## ordered GaP0.25Sb0.75 (space group No. 8), -0.8% biaxial strain in the (001) plane
r²SCAN results
cell length a: 15.53 Å
unit-cell parameter b: 4.170 Å
unit-cell edge length c: 7.293 Å
density: 5.337 g/cm³
mean nearest-neighbour distance: 2.508 Å
d_min(Ga–first shell): 2.413 Å

## La2CuAuZn4Sn2 (space group Amm2)
WC results
remark: doubtful: it includes the strain energy of another functional's geometry
formation energy: -0.43 eV/atom

## CoAl2 intermetallic (space group No. 225)
PBEsol results
V/N: 14.7 Å³ per atom

## wolframite-type NiMoO4 (space group P2/c), -2.4% uniaxial strain along [100]
PBEsol results
remark: not the ground state
minimum optical phonon frequency ω_min at the Γ point (imaginary modes negative): 114.1 cm-1

## strontium oxide (SrO2) (space group No. 63), +2% biaxial strain in the (001) plane
r²SCAN+D3(BJ) results
strain-induced change in total energy: 5.652 meV/atom
avg. in-plane stress (+ = tension): 2.494 GPa

## yttrium scandium gallium nitride (YSc2Ga2N5) (space group No. 139), on the lattice of YSc2In2N5
PBEsol results
N(E) within ~0.2 eV of EF: 0.057 states/eV per atom

## ScPt2Zn intermetallic (space group No. 69)
WC results
N(E) within ~0.4 eV of EF: 0.312 states/eV per atom

## KLa2NbO6 (space group C2/m), +3% biaxial strain in the (010) plane
evGW0@r²SCAN results
theoretical lowest direct band-gap energy E_dir: 5.865 eV

## Heusler ZrPd2In
r²SCAN results
c44: 63.87 GPa
VRH Poisson's ratio: 0.384
longitudinal wave velocity of the polycrystalline aggregate: 4.569 km/s
vt (polycrystal): 1.982 km/s
Debye characteristic temperature from elastic data: 255.0 K
measured: Debye temperature 236 K (Heusler, ceramic, calorimetric, specific heat)

## Cs2GeF2Cl4 (space group I4/mmm), at 1 GPa
PBEsol results
V/N: 25.7 Å³ per atom

## KLiAgVTe4 (space group No. 82)
PBEsol+DMFT results
theoretical band gap: 0.00 eV

## Nb4GeSiN2 (space group No. 187)
LDA results
N(E) within ~0.2 eV of EF: 0.473 states/eV per atom

## Gd2Si2O7 (space group No. 12), at 10 GPa
rigid-ion Morse (force field) results
minimum optical phonon frequency ω_min at the Γ point (imaginary modes negative): 100.8 cm-1

## Li2TeSeO6F2 (space group No. 8)
r²SCAN+D4 results
highest Gamma-point phonon wavenumber of the calculated cell: 998.6 cm-1
formation energy referenced to the C2/m phases of LiSeO3F and LiTeO3F: 3.402 meV/atom

## BaSr2Bi2 intermetallic (space group No. 164), on the lattice of BaSr2Sb2
PBEsol results
mean nearest-neighbour distance: 3.378 Å
⟨d⟩ from the Bi site to its 8 NNs: 3.482 Å

## hafnium oxide (HfO2) (space group No. 137)
PBEsol results
Hill shear modulus: 77.74 GPa
Young's modulus (Voigt–Reuss–Hill average): 207.2 GPa
c11: 401.6 GPa
c12: 244.9 GPa
c13: 70.59 GPa
c33: 339.1 GPa
measured: HfO2 (P21/c): shear modulus 109.2 GPa (powder, sonic resonance at room temperature); HfO2 (monoclinic, P21/c): Young's modulus 240 GPa (298 K)

## B7NAs6 (space group I-4m2)
HSE06 results
electron band mass: 0.34 m0

## Hf4AgC2S (space group No. 187)
PBEsol results
N(E) within ~0.2 eV of EF: 0.502 states/eV per atom

## Bi4As2Se3 (space group P-3m1)
HSE06+D3 results
remark: without LO-TO splitting
highest optical phonon frequency at Γ: 185 cm-1

## Ag2CuPbTe4 (space group I-42m)
SevenNet-l3i5 (machine-learned potential) results
Hill shear modulus: 6.34 GPa
Young's modulus (Voigt–Reuss–Hill average): 17.80 GPa
c11: 33.96 GPa
c12: 26.48 GPa
c13: 30.01 GPa
c33: 42.16 GPa

## Ti3AlC2N2 (space group P3m1)
r²SCAN results
formation energy: -1.15 eV/atom

## BaAs2Sb (space group No. 12)
r²SCAN results
hole effective mass mh* harmonically averaged over directions: 0.876 m0

## yttrium hafnium nitride (YHf2N3) (space group No. 139)
MS0 results
theoretical band gap: 0.00 eV

## ordered Ga2Se2.5S0.5 (space group No. 8)
Hartree-Fock results
bulk elastic modulus: 20 GPa